DFT results

Bi2Te2Se, nanosheet, biaxial strain ε∥ = -1% / DFT (PBEsol) / ionization energy 5.31 eV
TiTaSi4 in F222, (110) surface, 8.3 Å film / DFT (PBEsol) / surface energy 2.71 J/m²
beta-Sn3N4, (0001) surface plane, 6.9 Å slab / DFT (PBE) / ionization energy 5.19 eV; vs experimental value: Sn3N4 (Fd-3m): ionisation energy = 5.9 eV (film)
orthorhombic ordered W0.8Mo0.2 in #69, (010) surface plane, 9.0 Å slab / DFT (PBE) / mean distance to the nearest neighbour 2.689 Å / distance between the film's outermost nuclei 6.614 Å / shortest distance between two atoms 2.681 Å
tetragonal La6PbSn in #123 / DFT (PBE) / elastic constant C33 61.49 GPa / elastic constant C44 27.80 GPa
hexagonal Pd6Ge2Si in #189 / DFT (PBE) / formation energy -0.60 eV per atom
alpha-LiGaO2, neutral Li-on-Ga antisite defect (LiGa), supercell of 28 atoms / DFT-LDA / mean outward shift of the defect site's first shell of neighbours 0.074 Å / largest shift of a host atom 0.076 Å
hexagonal HfTaN2 in #187 / DFT (PBE) / lattice constant a 3.043 Å / lattice constant c 5.572 Å / density 14.40 g/cm³ / mean distance to the nearest neighbour 2.228 Å / shortest distance between two atoms 2.214 Å